DFT results

Q: What does PET-MAD-S 1.6 (machine-learned potential) give for Ba4SeTe3 (Pmmm, no. 47) (1.5 GPa)?
A: The average volume per atom is 40.1 Å³ per atom.

Task: estimate the OFR2 result for α-TiCr2.
Answer: average volume per atom 12.9 Å³ per atom
Measurements on TiCr2 (P63/mmc) find a volume of 14.05 Å³/atom (diffraction).

Q: What does DFT-PBEsol give for NbPdGeSi (Pmn21, no. 31)?
A: The average volume per atom is 16.1 Å³ per atom.

Q: What does DFT (LDA) give for MgPO3 (R-3, no. 148)?
A: The average volume per atom is 9.2 Å³ per atom.

Q: What does MACE-MPA-0+D3(BJ) (machine-learned potential) give for Rb4H4TeS3 (Cm, no. 8)?
A: The average volume per atom is 25.3 Å³ per atom.

Q: What does SevenNet-0+D3(BJ) (machine-learned potential) give for Pt3S4O2 (R3, no. 146)?
A: The average volume per atom is 15.7 Å³ per atom.

Task: estimate the DFT-HSE06 result for V2Al (Cmcm, no. 63) (9 GPa).
Answer: average volume per atom 13.0 Å³ per atom

Q: What does DFT-PBEsol give for Mg2PbGeAs4 (I-4, no. 82)?
A: The average volume per atom is 26.8 Å³ per atom.

Task: estimate the PET-MAD-S 1.6 (machine-learned potential) result for Hf2ZrGa3Al6 (Fmmm, no. 69).
Answer: average volume per atom 17.2 Å³ per atom

Task: estimate the DFT-r2SCAN result for Mo2TiC3 (I4/mmm).
Answer: average volume per atom 10.3 Å³ per atom

Q: What does vdW-DF3-opt1 give for Zn2F3I (Cm)?
A: The average volume per atom is 20.7 Å³ per atom.

Q: What does DFT-r2SCAN give for Cd3HgF8 (Pm, no. 6)?
A: The average volume per atom is 12.2 Å³ per atom.